First-principles data

Mg₃SiPN₅ (P2₁2₁2₁, No. 19)
functional: r²SCAN+rVV10
E_form: -1.25 eV atom⁻¹

TbTiVN4 (P21/c)
functional: DFT (r2SCAN)
E_form: -1.46 eV atom⁻¹

NbCu₂O₃ (C2/m, No. 12)
functional: DFT (r2SCAN)
total magnetic moment per atom: 0.00 Bohr magnetons per atom

Yb3Zn3Bi4 (I-43d)
functional: DFT (r2SCAN)
shear modulus: 26 GPa
Young modulus: 66 GPa

Mo₃YN₆ (P6₃/mcm, No. 193)
functional: DFT (r2SCAN)
cell volume per atom: 12.7 Å3/atom

Sc₂AgNaSe₄ (R3̄m, No. 166)
functional: DFT (r2SCAN)
calculated energy band gap: 1.45 eV

SrPrCuSe3 (Pnma)
functional: r²SCAN+rVV10
volumetric mass density: 5.71 g/cm3
ΔE vs. competing phases: -11 meV/atom

B20 FeGe
functional: DFT-PBEsol
cell volume per atom: 12.1 Å3/atom
lab value: volume = 12.89 Å³/atom (diffraction)

HfBa₃O₅ (P4/mmm, No. 123)
functional: DFT (r2SCAN)
calculated Eg (direct): 3.17 eV

MnTi₆C₆N (R3̄, No. 148)
functional: DFT (r2SCAN)
volumetric mass density: 5.16 g/cm3
ΔE vs. competing phases: 51 meV/atom
crystal binding energy relative to isolated atoms: 6.80 eV atom⁻¹
density of states at the Fermi energy: 0.18 per eV per atom

HfMnNiZn2Ge4 (Cmcm)
functional: DFT (r2SCAN)
total magnetic moment per atom: 0.00 Bohr magnetons per atom

ScMgCeN₃ (Imm2, No. 44)
functional: DFT (r2SCAN)
cell volume per atom: 13.0 Å3/atom